Computed values

compound  symmetry  case  functional  remark  result  measured
CaIn2GaAl  I-4m2  -  GGA-PBEsol  -  volume per atom 23.9 Å3/atom  -
VMoNbS6  Cm  -2% biaxial strain in the (001) plane  rVV10  -  density of states within about 0.2 eV of the Fermi energy 0.346 states/eV per atom; E_strained − E_unstrained 10.62 meV/atom; average in-plane stress (tensile positive) -4.857 GPa  -
TaNi2Al  Fm-3m  under biaxial strain of +0.5% in the (001) plane  HSE  -  calculated band-gap energy 0.00 eV  unstrained TaNi2Al (Heusler, Fm-3m): band gap 0 eV (a metal, no gap)
ordered CsAcSe0.5S1.5  Pm  -  DD-RSH-CAM  -  calculated band-gap energy 4.25 eV  -
cadmium aluminate  P-42m  -  RPA@r2SCAN  -  ΔHf -2.63 eV atom⁻¹  CdAl2O4 (cubic): formation enthalpy -1916.9 kJ/mol (298 K)
Li3Bi  Immm  -  GGA-PBEsol  -  bulk modulus B0 30 GPa  -
Ti2MnB6  R-3m  -  r²SCAN  -  net magnetization 0.34 Bohr magnetons per atom  -
CsRbSe  P42/mmc  -  GGA-PBEsol  without LO-TO splitting  highest-frequency Γ mode without LO–TO splitting 106 cm⁻¹  -
Ti2PtAl3  Cmmm  -  EAM (force field)  doubtful: it relaxed to a cell whose proportions differ from the given one's by over 8%  GH 29.80 GPa; Young's modulus E in the Hill approximation 81.88 GPa; isotropic Poisson ratio (VRH) 0.374; polycrystalline longitudinal sound velocity 4.867 km/s; S-wave velocity of the polycrystalline material 2.185 km/s; θD from elastic constants 288.3 K  -
rock-salt NbC  Fm-3m  +0.75% uniaxial strain along [111]  MEAM (force field)  without LO-TO splitting  highest-frequency Γ mode without LO–TO splitting 532 cm⁻¹  unstrained NbC (Fm-3m): zone-centre TO phonon 17 THz (zone-centre optical mode, TO and LO not distinguished)
boron nitride  P-6m2  under an applied pressure of 4.5 GPa  HSE12  -  calculated minimum direct band gap 6.156 eV  BN (hexagonal (layered), P63/mmc): smallest direct gap 6.42 eV (film, 300 K, photocurrent excitation spectroscopy)
L21 YPd2Sn  -  under an applied pressure of 5 GPa  HSE  -  min. optical phonon freq. at Γ (imag. as negative) 70.04 cm⁻¹  -
BaSrAuSb  F-43m  -  GGA-PBEsol  -  ΔHf -0.91 eV atom⁻¹  -
RbKZnO2  I4mm  -  MACE-MPA-0 (machine-learned potential)  -  ΔHf -1.39 eV atom⁻¹  -
Hf2Si  I4/mcm  -  r²SCAN  -  ρ_calc 11.50 g/cm³; average distance from each atom to its closest neighbor 2.724 Å; unit cell dimension a 6.555 Å; unit cell dimension c 5.175 Å; ⟨d⟩ from the Hf site to its 15 NNs 3.167 Å  density 11.7 g/cm³ (tetragonal, calculated from lattice constants), a = 6.48, c = 5.21 Å (tetragonal)
ZrTi3Si2Ge2  Pm  -  GGA-PBEsol  -  volume per atom 15.8 Å3/atom  -